Computed values

We ran LDA on GeSi2 (C2/c) and found that its calculated minimum direct band gap is 0.613 eV.
When lead titanate (PbTiO3) (Amm2, No. 38) (biaxially strained by +2% in the (001) plane) is calculated with GGA-PBE, the calculated minimum direct band gap is 2.589 eV.
We ran PBE+D4+SOC on cubic lanthanum aluminate (Pm-3m, No. 221) (under 9 GPa) and found that its calculated minimum direct band gap is 3.607 eV. As measured, LaAlO3 (perovskite, R-3c) at ambient pressure has a band gap of 5.6 eV.
When Ti2SnBa3O9 (P4/mmm, No. 123) (under 4 GPa) is calculated with AM05, the calculated minimum direct band gap is 1.919 eV.
When ordered Ge0.5Si0.5O2 (F-43m, No. 216) is calculated with HSE, the calculated minimum direct band gap is 6.239 eV.
When Zn3InAlO6 (R3m) (+1% biaxial strain in the (0001) plane, other dimensions held) is calculated with GGA-PBEsol, the calculated minimum direct band gap is 1.301 eV.
When ordered GaP0.5As0.5 (Cm, No. 8) (biaxially strained by +1.5% in the (001) plane) is calculated with HSE06@PBE, the calculated minimum direct band gap is 1.353 eV. In the lab, GaP0.5As0.5 (alloy, F-43m) shows a smallest direct gap of 2.04 eV (polycrystal, 1e+17 carriers per cm³, 300 K, electroreflectance).
When AlSc2YN4 (P4/mmm, No. 123) is calculated with r²SCAN0, the calculated minimum direct band gap is 2.268 eV.
We ran GW (G0W0 from PBE) on tausonite (strontium titanate) and found that its calculated minimum direct band gap is 3.641 eV. Measurements on it find a smallest direct gap of 3.74 eV (photoelectrolysis quantum efficiency).
We ran HSE06@PBE on aluminum sulfide (Al2S3) (Cc, No. 9) (lattice parameters set to Ga2S3 values) and found that its calculated minimum direct band gap is 4.016 eV. Measurements on unstrained Al2S3 (P61) find a band gap of 4.1 eV.
We ran PBEsol+U on ordered Sr0.5Ba0.5Mg2Sb2 (P2/m, No. 10) and found that its calculated minimum direct band gap is 0.789 eV.
When a sheet of antimony telluride (Sb2Te3) (both in-plane lattice constants changed by -3%) is calculated with HSE, the calculated minimum direct band gap is 1.151 eV.
When ordered Li2CdSn0.5Ge0.5S4 (Pm, No. 6) (under 0.5 GPa) is calculated with GGA-PBEsol, the calculated minimum direct band gap is 2.092 eV.
We ran HSEsol on wolframite-type scandium tantalate and found that its calculated minimum direct band gap is 5.688 eV.
When ordered Cd0.5Zn0.5O (R3m, No. 160) (under 6 GPa) is calculated with GGA-PBE (remark: doubtful: the gap is so narrow that the bands may be crossed or inverted), the calculated minimum direct band gap is 0.037 eV.
We ran LDA on InBN2 (Pmm2, No. 25) and found that its calculated minimum direct band gap is 0.256 eV.
When MgZn2O3 (P3m1) (-1.5% biaxial strain in the (10-10) plane) is calculated with GGA-PBEsol, the calculated minimum direct band gap is 1.131 eV. Measurements on MgZn2O3 (alloy, P63mc) find a band gap of 3.99 eV (film, optical transmission).
When aluminum nitride (AlN) (biaxially strained by +1.6% in the (11-20) plane) is calculated with GW (G0W0 from PBE), the calculated minimum direct band gap is 5.600 eV. As measured, unstrained AlN (2H, P63mc) has a band gap of 6.2 eV (300 K).
When GeSiN2O (Cc, No. 9) is calculated with PBE0, the calculated minimum direct band gap is 5.903 eV.
When MoSSe (P6_3mc, No. 186) (+0.8% [1-100] uniaxial strain) is calculated with HSE06@PBE, the calculated minimum direct band gap is 2.167 eV.
We ran B3LYP on In3PSb2 (I-4m2, No. 119) (biaxially strained by +0.5% in the (001) plane) and found that its calculated minimum direct band gap is 0.326 eV.
When SnCd2MgO4 (Amm2, No. 38) (+1% [010] uniaxial strain) is calculated with optB86b-vdW, the calculated minimum direct band gap is 0.645 eV.
When Al2AsBi (P3m1, No. 156) (lattice parameters set to Al2AsSb values) is calculated with HSEsol, the calculated minimum direct band gap is 0.259 eV.
We ran PBEsol+D3(BJ) on Li5NCl2 (R-3m, No. 166) and found that its calculated minimum direct band gap is 2.299 eV.